First-principles data

Calculations on Be4Zn2Se5Te (P3m1, no. 156) with PET-OMat-S (machine-learned potential) yield a lowest optical phonon at the zone centre (negative if imaginary) of 39.29 cm⁻¹.

With Stillinger-Weber (force field), we obtain for Hg2Cd4S2Te3Se (Cm, no. 8) a bulk modulus of 48 GPa.

With PET-OMAD-S (machine-learned potential), we obtain for the calcium tungsten arsenide CaWAs3 (C2/m, no. 12) a volume of 24.4 Å³ per atom.

With r2SCAN-L, we obtain for the Sc-Pd-Pb compound Sc2Pd2Pb (P4/mbm, no. 127) (+1.5% biaxial strain in the (110) plane) a density of states within about 0.2 eV of the Fermi level of 0.548 states/eV per atom.

Calculations on the iridium silver sulfide IrAgS4 (P2/m, no. 10) with hybrid DFT (HSE06) yield a calculated band gap of 0.56 eV.

With PET-OMat-S (machine-learned potential), we obtain for the V-Ru compound V10Ru (C2/m, no. 12) (+1% biaxial strain in the (001) plane) an energy relative to the unstrained cell of 0.996 meV/atom and a mean in-plane stress, positive in tension of 1.220 GPa.

Calculations on the Sc-Au-Zn compound ScAu2Zn (Fm-3m, no. 225) with mBEEF yield a volume of 17.2 Å³ per atom.

With rVV10, we obtain for C10H22MgN4O16P4 (P-1) (at 4 GPa) a hole mass (harmonic mean over directions) of 3.122 m_e.

With MACE-MPA-0 (machine-learned potential), we obtain for the Mo-W compound MoW8 (I4/mmm, no. 139) (remark: without LO-TO splitting) a top optical phonon of 232 cm⁻¹.

With rVV10, we obtain for C7H6N4Se (P-1, no. 2) a calculated band gap of 1.69 eV.

Calculations on the Co-Cu-Al compound Co3CuAl3 (R3m, no. 160) (+3% uniaxial strain along [0001]) with DFT (r2SCAN) yield a net moment of 0.67 μB per atom.

Calculations on CuNb13O33 (C2/m) (+3% biaxial strain in the (100) plane) with hybrid DFT (HSE06) yield a lattice constant a of 22.02 Å, a lattice constant b of 3.910 Å, a lattice constant c of 15.91 Å, a density of 4.365 g/cm³, a mean distance to the nearest neighbour of 1.861 Å and a shortest distance from Cu to its first shell of neighbours of 1.815 Å. In the lab, CuNb13O33 (C2/m) shows a = 22.485, b = 3.818, c = 15.378 Å (single crystal, 294 K, single-crystal diffraction, on the paper's own axes).

With HSE06+D3, we obtain for LiH3O2 (C2/m, no. 12) a calculated smallest direct gap of 7.050 eV and a hole mass (harmonic mean over directions) of 3.225 m_e.

With MACE-MPA-0 (machine-learned potential), we obtain for the hafnium cobalt germanide HfCoGe (Pnma, no. 62) (+2.4% biaxial strain in the (001) plane) an energy relative to the unstrained cell of 12.89 meV/atom and a mean in-plane stress, positive in tension of 5.496 GPa.

With DFT (r2SCAN), we obtain for Tl2HCl (P4/mmm, no. 123) a mean electron mass of 0.38 electron masses.

With HSE06+BSE, we obtain for CaB2F8 (P-3m1, no. 164) (-0.8% biaxial strain in the (0001) plane) a binding energy of the lowest direct exciton of 1.948 eV, an energy of the lowest bright exciton of 8.684 eV and a refractive index at 589 nm with excitons of 1.411. Experimentally, unstrained CaB2F8 (Pbca) has a refractive index of 1.36 (single crystal, at 589 nm, middle principal value).

Calculations on ZnPb2S2Se (C2, no. 5) with DFT (PBEsol) yield a shear modulus (Hill average) of 23.81 GPa, a Young's modulus (Hill average) of 61.85 GPa, a Poisson's ratio (Hill average) of 0.299, a longitudinal speed of sound in a polycrystal of 3.421 km/s and a transverse speed of sound in a polycrystal of 1.833 km/s.

With DFT (r2SCAN), we obtain for the Nb-Mo-Sn compound Nb5MoSn2 (P-4m2, no. 115) (-2% biaxial strain in the (001) plane) a volume of 17.8 Å³ per atom.

With DFT (r2SCAN), we obtain for Al6N5Sb (R3, no. 146) a mean electron mass of 0.24 electron masses.

With rev-vdW-DF2, we obtain for HI3 (P21/m, no. 11) (at 1.5 GPa) a calculated band gap of 0.16 eV.

With DFT (r2SCAN), we obtain for Ta3V4 (I4/mmm) a lattice constant a of 3.125 Å, a lattice constant c of 22.02 Å, a density of 11.53 g/cm³ and a mean distance to the nearest neighbour of 2.683 Å.

Calculations on MgHg4S2Se3 (Imm2, no. 44) with PET-MAD-S 1.6 (machine-learned potential) (remark: without LO-TO splitting) yield a top optical phonon of 296 cm⁻¹.

Calculations on the Pd-Au-In compound Pd2AuIn (P4/mmm, no. 123) with SCAN+rVV10 yield a density of states within about 0.2 eV of the Fermi level of 0.171 states/eV per atom and a mean Fermi velocity of 6.430 10⁵ m/s.

With MS-PBEl, we obtain for Fe3Pt2Pd (P4/mmm) (spins parallel) a calculated band gap of 0.00 eV.